First-principles data

| Crystal | Space group | Functional | Remark | Bulk-to-shear modulus ratio | Longitudinal elastic wave velocity (v_l) [km s⁻¹] | Transverse wave speed c_T [km s⁻¹] | Mean acoustic wave velocity [km s⁻¹] | Debye temperature (Θ_D) [K] | Minimum lattice thermal conductivity [W/m-K] | measured |
|---|---|---|---|---|---|---|---|---|---|---|
| La3YS6 | R-3 | r²SCAN+rVV10 | - | 3.40 | 4.69 | 2.15 | 2.43 | 236 | 0.53 | - |
| Sc4PtAg3 | No. 123 | DFT (r2SCAN) | metallic, and in good metals electrons carry most of the heat | 2.75 | 4.46 | 2.20 | 2.47 | 274 | 0.68 | - |
| ScZrGa | No. 69 | DFT (r2SCAN) | metallic, and in good metals electrons carry most of the heat | 2.21 | 5.10 | 2.71 | 3.03 | 328 | 0.78 | - |
| MoFePt4 | C2/m | DFT (r2SCAN) | metallic, and in good metals electrons carry most of the heat | 2.33 | 4.84 | 2.53 | 2.83 | 343 | 0.91 | - |
| beta-cristobalite SiO2 | No. 227 | DFT (r2SCAN) | - | 2.73 | 10.9 | 5.41 | 6.08 | 705 | 1.8 | SiO2 (C2/c): mean speed of sound 5.042 km/s (measured elastic constants); SiO2 (amorphous): longitudinal speed of sound 5.96 km/s (typical value for silica optical fibre), transverse speed of sound 3764 m/s (293 K, fused silica), Debye temperature 495 K (from elastic constants, from low-temperature elastic constants) |
| C24H26N4Ni2O16 | No. 2 | r²SCAN+rVV10 | - | 2.84 | 4.00 | 1.96 | 2.20 | 311 | 0.99 | - |
| HfTi2NiPd3As4 | No. 6 | DFT (r2SCAN) | metallic, and in good metals electrons carry most of the heat | 2.43 | 5.02 | 2.59 | 2.89 | 338 | 0.87 | - |
| Rh2Al8Ge | No. 12 | DFT (r2SCAN) | metallic, and in good metals electrons carry most of the heat | 1.94 | 6.54 | 3.62 | 4.03 | 481 | 1.2 | - |
| BaTa2F12 | No. 1 | DFT (r2SCAN) | - | 2.51 | 2.48 | 1.26 | 1.42 | 166 | 0.43 | - |
| β-SeO2 | - | r²SCAN+rVV10 | - | 1.75 | 3.52 | 2.00 | 2.23 | 276 | 0.72 | - |
| La2YSb3 | No. 71 | r²SCAN+rVV10 | metallic, and in good metals electrons carry most of the heat | 1.70 | 4.16 | 2.39 | 2.66 | 246 | 0.48 | - |
| TiNi12 | No. 139 | DFT (r2SCAN) | metallic, and in good metals electrons carry most of the heat | 2.67 | 5.99 | 2.99 | 3.36 | 446 | 1.3 | - |
| ZrRhP | No. 62 | DFT (r2SCAN) | metallic, and in good metals electrons carry most of the heat | 1.93 | 6.60 | 3.65 | 4.07 | 488 | 1.3 | - |
| SrLaMo2O8 | No. 82 | r²SCAN+U | - | 2.55 | 5.22 | 2.65 | 2.97 | 364 | 0.99 | - |
| C24H20N6O2 | No. 2 | r²SCAN+rVV10 | - | 2.34 | 4.15 | 2.17 | 2.42 | 347 | 1.1 | - |
| Fe5Rh2Pt | I4/mmm | DFT (r2SCAN) | metallic, and in good metals electrons carry most of the heat | 2.65 | 5.33 | 2.67 | 3.00 | 377 | 1.1 | - |
| ScMn3Rh3P4 | No. 187 | DFT (r2SCAN) | metallic, and in good metals electrons carry most of the heat | 1.67 | 6.01 | 3.46 | 3.85 | 476 | 1.2 | - |
| Hf2CoCu | No. 11 | DFT (r2SCAN) | metallic, and in good metals electrons carry most of the heat | 3.15 | 4.18 | 1.98 | 2.22 | 261 | 0.71 | - |
| CaLa2Co4Ga2 | No. 12 | DFT (r2SCAN) | metallic, and in good metals electrons carry most of the heat | 2.72 | 4.13 | 2.05 | 2.30 | 253 | 0.62 | - |
| TiSn2O6 | P42/mnm | DFT (r2SCAN) | - | 2.08 | 7.64 | 4.14 | 4.62 | 608 | 1.7 | - |
| Ag2GaSbS4 | Pmn21 | DFT (r2SCAN) | - | 2.86 | 3.81 | 1.86 | 2.09 | 218 | 0.52 | - |
| Pb2SiS4 | No. 14 | DFT (r2SCAN) | - | 1.67 | 2.58 | 1.49 | 1.65 | 166 | 0.35 | - |
| Pd2CuSn4 | R-3m | DFT (r2SCAN) | metallic, and in good metals electrons carry most of the heat | 3.04 | 3.94 | 1.88 | 2.12 | 230 | 0.57 | - |
| Ti2VZn | P4/mmm | DFT (r2SCAN) | metallic, and in good metals electrons carry most of the heat | 2.30 | 5.83 | 3.06 | 3.42 | 407 | 1.1 | - |
| ZrAu9 | C2/m | DFT (r2SCAN) | metallic, and in good metals electrons carry most of the heat | 5.36 | 3.32 | 1.28 | 1.45 | 166 | 0.48 | - |
| Sn3MoF9 | No. 9 | r²SCAN+U | - | 1.66 | 2.55 | 1.47 | 1.64 | 180 | 0.42 | - |
| La2Mg3Ni2Ga | No. 8 | DFT (r2SCAN) | metallic, and in good metals electrons carry most of the heat | 2.03 | 4.33 | 2.36 | 2.63 | 284 | 0.66 | - |
| AlSiTe | No. 166 | r²SCAN+rVV10 | - | 1.52 | 4.15 | 2.46 | 2.72 | 270 | 0.56 | - |
| YFe2O4 | No. 2 | r²SCAN+U | - | 2.76 | 6.86 | 3.39 | 3.81 | 487 | 1.4 | - |
| Mg2Ag4Sn | Immm | DFT (r2SCAN) | metallic, and in good metals electrons carry most of the heat | 3.24 | 3.65 | 1.71 | 1.92 | 212 | 0.54 | - |
| LaAgP2Se6 | No. 163 | r²SCAN+rVV10 | - | 2.56 | 2.70 | 1.37 | 1.54 | 152 | 0.34 | - |
| ErNiB4 | No. 55 | DFT (r2SCAN) | metallic, and in good metals electrons carry most of the heat | 1.34 | 7.28 | 4.46 | 4.92 | 694 | 2.0 | - |